Calculated properties

Fe, (110) film, about 8 Å thick, with Ru for the outermost Fe by WC => net magnetic moment μ 1.3 μB/atom
CdCuAl4O8 in F-43m by r²SCAN => net magnetic moment μ 0.1 μB/atom
VOBr in Pmmn, sheet, 1 layer by LDA => net magnetic moment μ 0.7 μB/atom
Ca2Zn2S3Se in P3m1, (11-20) surface, 4.2 Å film by GGA-PBE => electron affinity (EA) 2.9 eV
MgZn5O6 in P31m, (10-10) surface, 14.6 Å film by rigid-ion Morse (force field) => surface energy 1.3 J/m²
corundum-type In₂O₃(101̄1) slab, 9.1 Å film by GGA-PBEsol => ionization energy 6.6 eV; vs expt.: In2O3 (Ia-3): ionisation energy = 8.15 eV
K₄Na₄AsPCl₂ in Pm, Se_Cl (site 2 of 2), 1 in 4 by PET-OMAD-S (machine-learned potential) => ΔE_sub 0.7 eV
TiO2 in Pnma, (001) surface, 13.6 Å film by r²SCAN => surface energy 0.8 J/m²; vs expt.: TiO2 (rutile, P42/mnm): mean surface energy = 2.2 J/m² (surface enthalpy)
Janus SnSSe in P3m1, sheet, 2 layers by r2SCAN+D3(BJ) (remark: doubtful) => ionization energy 6.7 eV
α-HGaO2 in Pnma, (010) surface, 6.0 Å film by GGA-PBEsol => surface energy 1.1 J/m²
SnGeSSe in Pm, sheet, 4 layers by optB86b-vdW (remark: doubtful) => electron affinity (EA) 4.4 eV
zinc-blende ZnS(110) slab, 7.6 Å film by PBE+D3(BJ) => ionization energy 6.0 eV; vs expt.: ionisation energy = 7.5 eV ((110) face, photoemission)